Computed values

ZrSnS3Se (P3m1), neutral S vacancy (site 1 of 3), 24-atom cell by HSE06@PBE → calculated largest energy gap near the Fermi level 1.316 eV, calculated HOMO-LUMO gap 1.316 eV
Al<sub>4</sub>BAs<sub>5</sub> (Cm) by GGA-PBE → calculated largest energy gap near the Fermi level 0.290 eV, calculated HOMO-LUMO gap 0.290 eV
InKP<sub>2</sub>S<sub>7</sub> (C2) by HSE06@PBE → calculated largest energy gap near the Fermi level 3.019 eV, calculated HOMO-LUMO gap 3.019 eV
CsBr (I4/mmm), S substituting for Br (S<sub>Br</sub>), (001)-oriented, in-plane biaxial strain of -1.5%, 1 of 16 sites doped by HSE06 hybrid DFT → calculated largest energy gap near the Fermi level 2.570 eV, calculated HOMO-LUMO gap 1.907 eV, net spin magnetization integrated over the cell 1 μB, largest single-site spin moment (m<sub>max</sub>) 0.508 μB; vs experiment: undoped CsBr (Pm-3m): band gap 7.5 eV (mean value)
SnZnCdO<sub>4</sub> (Pmc2<sub>1</sub>), N substituting for O (N<sub>O</sub>) (site 1 of 4), dopant: N, 6.25% by r2SCANh → calculated largest energy gap near the Fermi level 0.886 eV, calculated HOMO-LUMO gap 0.886 eV, largest single-site spin moment (m<sub>max</sub>) 0.627 μB
In5P2As3 (Cm), neutral As vacancy (site 2 of 3), 30-atom cell by HSE03 → calculated largest energy gap near the Fermi level 0.421 eV, calculated HOMO-LUMO gap 0.000 eV, largest single-site spin moment (m<sub>max</sub>) 0.090 μB; vs experiment: In5P2As3 (alloy, F-43m): band gap 0.79 eV (film, 77 K, photoluminescence)
PbSi<sub>3</sub>C<sub>4</sub> (Pmm2) by GFN1-xTB (tight binding) → calculated largest energy gap near the Fermi level 1.787 eV, calculated HOMO-LUMO gap 1.787 eV
ordered AlTe<sub>0.25</sub>Se<sub>0.5</sub>S<sub>0.25</sub> (P3m1), at a (0001) biaxial strain of +0.75%, indices referred to the ordered structure's axes by PBEsol+D3(BJ) → calculated largest energy gap near the Fermi level 0.753 eV, calculated HOMO-LUMO gap 0.753 eV
ordered PbS<sub>0.4</sub>Se<sub>0.6</sub> (C2/m), neutral S monovacancy (V<sub>S</sub>), supercell of 30 atoms by HSE06@PBE → calculated largest energy gap near the Fermi level 0.597 eV, calculated HOMO-LUMO gap 0.597 eV
anhydrite (CaSO<sub>4</sub>) (Cmcm), Y substituting for Ca (Y<sub>Ca</sub>), dopant: Y, 25% by HSE03 → calculated largest energy gap near the Fermi level 6.982 eV, calculated HOMO-LUMO gap 0.335 eV, net spin magnetization integrated over the cell 0.988 μB, largest single-site spin moment (m<sub>max</sub>) 0.698 μB
vacancy-ordered double perovskite Rb2PtCl6 (Fm-3m) by PBE0@PBE → calculated largest energy gap near the Fermi level 4.024 eV, calculated HOMO-LUMO gap 4.024 eV
Ge3Br2I4 (P-3m1) by DFT-LDA → calculated largest energy gap near the Fermi level 1.115 eV, calculated HOMO-LUMO gap 1.115 eV
ordered In<sub>0.5</sub>Ga<sub>0.25</sub>Al<sub>0.25</sub>N (Pm) by HSE06@PBE → calculated largest energy gap near the Fermi level 1.577 eV, calculated HOMO-LUMO gap 1.577 eV
ordered Mg<sub>2</sub>Ge<sub>0.5</sub>Si<sub>0.5</sub>O<sub>4</sub> (Ima2) by HSE06@PBE → calculated largest energy gap near the Fermi level 5.325 eV, calculated HOMO-LUMO gap 5.325 eV
Al<sub>2</sub>B<sub>3</sub>P<sub>5</sub> (Cm) by DFT-LDA → calculated largest energy gap near the Fermi level 0.461 eV, calculated HOMO-LUMO gap 0.461 eV
rutile GeO<sub>2</sub> (P4<sub>2</sub>/mnm) by HSE06@PBE → calculated largest energy gap near the Fermi level 3.547 eV, calculated HOMO-LUMO gap 3.547 eV; vs experiment: band gap 4.68 eV (rutile, 10 K, optical absorption)
SrCaTi2O6 (I-42m) by r2SCAN meta-GGA → calculated largest energy gap near the Fermi level 2.601 eV, calculated HOMO-LUMO gap 2.601 eV
GaIn<sub>2</sub>Sc<sub>3</sub>N<sub>6</sub> (P3m1), Ti substituting for In (Ti<sub>In</sub>) (site 1 of 2), 1 out of 6 by GGA-PBEsol → calculated largest energy gap near the Fermi level 0.665 eV, calculated HOMO-LUMO gap 0.000 eV
anti-K2NiF4-type Ca<sub>4</sub>As<sub>2</sub>O, Sn substituting for As (Sn<sub>As</sub>), dopant: Sn, 25% by rSCAN → calculated largest energy gap near the Fermi level 1.122 eV, calculated HOMO-LUMO gap 0.000 eV
Zn<sub>2</sub>MgO<sub>3</sub> (I-4m2), neutral Mg monovacancy (V<sub>Mg</sub>), -2.4% biaxial strain in the (001) plane, 30-atom supercell by GGA-PBEsol (remark: doubtful: the moment doesn't fit the electron count, so bands are partly filled on this k-mesh) → calculated largest energy gap near the Fermi level 1.483 eV, calculated HOMO-LUMO gap 0.000 eV; vs experiment: Zn2MgO3 (alloy, P63mc): band gap 3.99 eV (film, optical transmission)
ordered Mg<sub>0.5</sub>Hg<sub>0.5</sub>Se<sub>0.5</sub>Te<sub>0.5</sub> (R3m) by r2SCAN meta-GGA → calculated largest energy gap near the Fermi level 0.731 eV, calculated HOMO-LUMO gap 0.731 eV
ordered LaTa<sub>0.5</sub>Nb<sub>0.5</sub>O<sub>4</sub> (P2), Y substituting for La (Y<sub>La</sub>) (site 1 of 2), 1 out of 4 by HSE06@PBE → calculated largest energy gap near the Fermi level 5.537 eV, calculated HOMO-LUMO gap 5.537 eV
AlGa<sub>2</sub>N<sub>3</sub> (P3m1), P substituting for N (P<sub>N</sub>) (site 3 of 6), 1 out of 18 by WC → calculated largest energy gap near the Fermi level 1.839 eV, calculated HOMO-LUMO gap 1.839 eV; vs experiment: AlGa2N3 (alloy, P63mc): band gap 4.09 eV (film, photoluminescence peak)
Al<sub>2</sub>GaB<sub>2</sub>N<sub>5</sub> (R3m) by GGA-PBEsol → calculated largest energy gap near the Fermi level 2.738 eV, calculated HOMO-LUMO gap 2.738 eV
ordered CuIn<sub>0.5</sub>Al<sub>0.5</sub>O<sub>2</sub> (P-6m2), N substituting for O (N<sub>O</sub>) (site 4 of 4), dopant: N, 12.5% by HSE06 hybrid DFT → calculated largest energy gap near the Fermi level 0.395 eV, calculated HOMO-LUMO gap 0.000 eV, net spin magnetization integrated over the cell 1 μB, largest single-site spin moment (m<sub>max</sub>) 0.422 μB
ordered Ge<sub>1.5</sub>Si<sub>1.5</sub>N<sub>4</sub> (Pm) by GGA-PBE → calculated largest energy gap near the Fermi level 3.125 eV, calculated HOMO-LUMO gap 3.125 eV
Ba3SrNb2O9 (P-3m1), Mo substituting for Nb, 1 in 4 by GGA-PBEsol (remark: doubtful: the moment doesn't fit the electron count, so bands are partly filled on this k-mesh) → calculated largest energy gap near the Fermi level 2.118 eV, calculated HOMO-LUMO gap 0.000 eV
scheelite-type HfGeO<sub>4</sub> by HSE06@PBE → calculated largest energy gap near the Fermi level 6.088 eV, calculated HOMO-LUMO gap 6.088 eV
cubic TiSrO<sub>3</sub> (Pm-3m), Ca substituting for Sr (Ca<sub>Sr</sub>), 1 out of 8 by HSE06 hybrid DFT → calculated largest energy gap near the Fermi level 3.304 eV, calculated HOMO-LUMO gap 3.304 eV; vs experiment: undoped TiSrO3 (Pm-3m): band gap 3.1 eV (powder, diffuse reflectance)
ordered In<sub>0.5</sub>Al<sub>0.5</sub>N (P3m1) by DFT-LDA → calculated largest energy gap near the Fermi level 0.745 eV, calculated HOMO-LUMO gap 0.745 eV; vs experiment: In0.5Al0.5N (alloy, wurtzite, P63mc): optical gap 2.56 eV (film, sputtered on sapphire, degenerate n-type 10^20-10^21 cm-3, Burstein-Moss shifted)
RbAuIBr2 (P-1) by GGA-PBE → calculated largest energy gap near the Fermi level 1.125 eV, calculated HOMO-LUMO gap 0.370 eV
ordered Ge<sub>0.5</sub>Si<sub>2.5</sub>N<sub>4</sub> (I-4) by HSE06@PBE → calculated largest energy gap near the Fermi level 5.064 eV, calculated HOMO-LUMO gap 5.064 eV